DFT results

Formula & Space group & Case & Functional & Cell volume per atom [Å³/atom] & measured \\
\hline
L10 NiCu & P4/mmm, tetragonal & under biaxial strain of +1.5% in the (100) plane & DFT (PBE) & 11.5 & - \\
WSnS$_{2}$Te$_{2}$ & Imm2, orthorhombic & under biaxial strain of -0.5% in the (100) plane & DFT (PBEsol) & 27.4 & - \\
Cu$_{3}$PBi & Pmm2, orthorhombic & - & DFT (PBEsol) & 17.5 & - \\
cubic ruthenium(VIII) oxide & - & under biaxial strain of -2.4% in the (111) plane & r²SCAN+D3(BJ) & 14.0 & - \\
La$_{2}$ScFeO$_{6}$ & R$\bar{3}$, rhombohedral & P = 20 GPa & PET-OMat-S (machine-learned potential) & 11.3 & - \\
Ba$_{2}$Ta$_{2}$O$_{7}$ & Imma, orthorhombic & - & r2SCAN meta-GGA & 14.9 & - \\
Ni$_{4}$GeSi$_{3}$ & R3, rhombohedral & under biaxial strain of -1% in the (0001) plane & DFT (PBEsol) & 11.5 & - \\
ZrTaCSi & P4/mmm, tetragonal & - & DFT (PBE) & 15.1 & - \\
BiTi$_{2}$SbO$_{6}$ & Cm, monoclinic & - & DFT (PBE) & 14.0 & - \\
L21 TaFe$_{2}$Al & - & - & DFT-LDA & 12.2 & - \\
NbMoSe$_{3}$S & P3m1, trigonal & under biaxial strain of -1.5% in the (0001) plane & PBE+D3(BJ) & 19.3 & - \\
InGaAlP$_{3}$ & P3m1, trigonal & - & PET-OMAD-S (machine-learned potential) & 21.9 & - \\
TeMoO$_{6}$ & P4mm, tetragonal & - & DFT-LDA & 14.0 & - \\
L10 iron palladium & - & P = 10 GPa & EAM (force field) & 12.7 & - \\
YAlPb & Cmcm, orthorhombic & - & DFT (PBEsol) & 24.1 & - \\
SnGe$_{2}$Se$_{3}$ & Cm, monoclinic & - & DFT (PBEsol) & 23.4 & - \\
AgLiO & Cmme, orthorhombic & - & DFT (PBEsol) & 14.4 & - \\
Pt$_{4}$Co$_{2}$Ge$_{3}$ & Amm2, orthorhombic & under biaxial strain of -1% in the (001) plane & DFT (PBE) & 14.5 & - \\
Ti2VC3 & Immm & +0.5% biaxial strain in the (100) plane & GFN1-xTB (tight binding) & 9.3 & - \\
Mg4ZrSnO8 & F-43m & - & MACE-MPA-0 (machine-learned potential) & 11.8 & - \\
Ba$_{2}$ZrSnO$_{6}$ & Fm$\bar{3}$m, cubic & - & DFT-LDA & 13.9 & - \\
CuGaSTe & Aem2, orthorhombic & - & DFT (PBEsol) & 22.6 & - \\
Ca2AgBiO4 & Pmc21 & - & MACE-MPA-0 (machine-learned potential) & 15.8 & - \\
In2Te5 & I4/m & - & DFT (PBEsol) & 33.2 & In2Te5 (C2/c): volume 35.19 Å³/atom (diffraction) \\
DyGdNi$_{2}$B$_{8}$ & I4/mmm, tetragonal & - & PBE+U & 10.1 & - \\
nickel & I4/mmm, tetragonal & - & r²SCAN+rVV10 & 10.5 & Ni (Fm-3m): volume 10.94 Å³/atom (293 K, diffraction) \\
MnFeAs & P$\bar{6}$2m, hexagonal & - & DFT (PBEsol) & 12.5 & volume 13.38 Å³/atom (diffraction) \\
tetragonal cadmium diphosphide & - & - & r2SCAN meta-GGA & 23.3 & volume 23.04 Å³/atom (diffraction) \\
ZrHf$_{3}$O$_{8}$ & Cmmm, orthorhombic & - & DFT-LDA & 12.2 & - \\
SnWSe$_{4}$ & P2/m, monoclinic & P = 2 GPa & rev-vdW-DF2 & 22.9 & - \\
MgZnO2 & P3m1 & - & DFT (PBE) & 12.3 & - \\
GeBiGaTe$_{4}$ & R3m, rhombohedral & under biaxial strain of +1% in the (0001) plane & rev-vdW-DF2 & 29.8 & - \\